Simulation summary

## zirconium nickel phosphide Zr5Ni4P4 [I4/m]
r2SCAN results
shear modulus G: 99 GPa
elastic modulus (E): 249 GPa

## tungsten oxide WO2 [P21/c]
r2SCAN+U results
shear modulus G: 79 GPa
elastic modulus (E): 201 GPa

## LuHfOsB2 [P4/mbm]
r2SCAN results
shear modulus G: 150 GPa
elastic modulus (E): 361 GPa

## Pt2PI [P-4m2]
r2SCAN results
shear modulus G: 15 GPa
elastic modulus (E): 43 GPa

## Sr8Mg2NiPt intermetallic [Imm2]
r2SCAN results
shear modulus G: 10 GPa
elastic modulus (E): 26 GPa

## Cr2O3 [Pbca]
r2SCAN+U results
shear modulus G: 124 GPa
elastic modulus (E): 317 GPa
experimental value: Cr2O3 (R-3c): Young's modulus = 314 GPa (experimental value quoted through Pina et al.); Cr2O3 (α-alumina structure, R-3c): shear modulus = 130 GPa (polycrystal, 300 K)

## CsBa5Ta4Nb2O18 [Pmmm]
r2SCAN results
shear modulus G: 107 GPa
elastic modulus (E): 270 GPa

## lithium copper vanadium sulfide Li2CuVS4 [P222]
r2SCAN results
shear modulus G: 9 GPa
elastic modulus (E): 24 GPa

## aluminum phosphide AlP [P42/mnm]
r2SCAN results
shear modulus G: 35 GPa
elastic modulus (E): 91 GPa

## 6H-AlAs
r2SCAN results
shear modulus G: 45 GPa
elastic modulus (E): 112 GPa
experimental value: AlAs (F-43m): shear modulus = 44 GPa, Young's modulus = 116 GPa

## titanium cadmium carbide Ti2CdC [P63/mmc]
PBEsol results
shear modulus G: 63 GPa
elastic modulus (E): 162 GPa

## barium iridium boride BaIr2B2 [Fddd]
r2SCAN results
shear modulus G: 72 GPa
elastic modulus (E): 188 GPa

## strontium tungsten oxide SrWO4 [P21/c]
r2SCAN+U results
shear modulus G: 44 GPa
elastic modulus (E): 114 GPa

## Be5ZnAs2Se3 [Imm2]
r2SCAN+rVV10 results
shear modulus G: 52 GPa
elastic modulus (E): 129 GPa

## yttrium bismuth aluminum oxide YBiAl2O6 [R3]
r2SCAN results
shear modulus G: 107 GPa
elastic modulus (E): 265 GPa

## CaPr3Zn2 intermetallic [P4/mmm]
r2SCAN results
shear modulus G: 23 GPa
elastic modulus (E): 57 GPa